Simulation summary

formula  symmetry  case  experimental value  method  volume [Å³/atom]
Zn2GeO4  #65  -  Zn2GeO4 (R-3): volume 13.41 Å³/atom (diffraction)  MS2  10.4
ZrTi3N2  Imma  at 8 GPa  -  PET-OMat-S (machine-learned potential)  12.9
Nb2Rh  #140  -  -  BEEF-vdW  17.4
Ni3Sn-type Ni3In  -  +4.5% biaxial strain parallel to (11-20)  -  r²SCAN  13.4
Cs3Bi3Te2SSe3  #8  -  -  r²SCAN  36.1
Ag2S  #19  -  Ag2S (P21/c): volume 17.97 Å³/atom (diffraction)  PET-OMAD-S (machine-learned potential)  17.4
Rb2ZnH4  #139  -  -  AM05  16.6
SiGe  #187  external pressure of 6 GPa  -  GFN1-xTB (tight binding)  21.7